Calculated properties

AuInTe2 in I-42d by PBEsol => formation energy -0.17 eV atom⁻¹
B2 NiGa in Pm-3m by rev-vdW-DF2 => formation energy -0.37 eV atom⁻¹ [measured: formation enthalpy = -89.7 kJ/mol (give or take 0.02, by high-temperature direct synthesis calorimetry)]
Al5NbW2 in I4/mmm by TM => formation energy -0.13 eV atom⁻¹
La5OsSe4 in I4/m by r2SCAN => formation energy -1.83 eV atom⁻¹
As4CoNiV2 in P-3m1 by SevenNet-l3i5 (machine-learned potential) => formation energy -0.36 eV atom⁻¹
Hf2Se4Te2Zr in P-3m1 by LDA (remark: doubtful: it includes the strain energy of another functional's geometry) => formation energy -1.15 eV atom⁻¹
AlAu6Zr in P4/mmm by r2SCAN => formation energy -0.24 eV atom⁻¹
SSc2Y in R-3m by HSE06 => formation energy -0.99 eV atom⁻¹
C4H6Cl10Si4 in P-1 by PET-MAD-S 1.6+D3(BJ) (machine-learned potential) => formation energy -0.88 eV atom⁻¹
Al8As4GaInSb6 in Pm by WC => formation energy -0.21 eV atom⁻¹
Bi4S3Sc4Se8Te in Pm by PET-MAD-S 1.6+D3(BJ) (machine-learned potential) => formation energy -1.17 eV atom⁻¹
MnV11 in Immm by HSE06 (remark: doubtful: it relaxed to a cell whose proportions differ from the given one's by over 8%) => formation energy 0.06 eV atom⁻¹
ScSe4 in P4/mcc by PBEsol => formation energy -0.79 eV atom⁻¹
S2Se4Ti2Zr in P3m1 by LDA (remark: doubtful: it includes the strain energy of another functional's geometry) => formation energy -1.25 eV atom⁻¹
Ga2AlN2Sb in Imm2 by rMS-RPBEl (remark: doubtful: it includes the strain energy of another functional's geometry) => formation energy -0.12 eV atom⁻¹
CrMo2S2Se4 in P3m1 by rVV10 (remark: not the ground state; doubtful) => formation energy -0.60 eV atom⁻¹
C2InSnTa4 in P-6m2 by HSE06 => formation energy -0.47 eV atom⁻¹
Al3Co6MoNb2 in P4/mmm by PBEsol => formation energy -0.36 eV atom⁻¹
YAlCO in R-3m by LAK (remark: doubtful: it includes the strain energy of another functional's geometry) => formation energy -1.85 eV atom⁻¹
AlGaNi3Ta in Pmmm by MACE-MPA-0 (machine-learned potential) => formation energy -0.43 eV atom⁻¹
Y6FeBi2 in P-62m by MACE-MPA-0 (machine-learned potential) => formation energy -0.45 eV atom⁻¹
AsLuO4 in P2_1/c by r²SCAN+D3(BJ) => formation energy -2.46 eV atom⁻¹
Al2As5In4N in P3m1 by LDA (remark: doubtful: it includes the strain energy of another functional's geometry) => formation energy -0.22 eV atom⁻¹
BiCsGeI6 in P312 by mBEEF => formation energy -0.81 eV atom⁻¹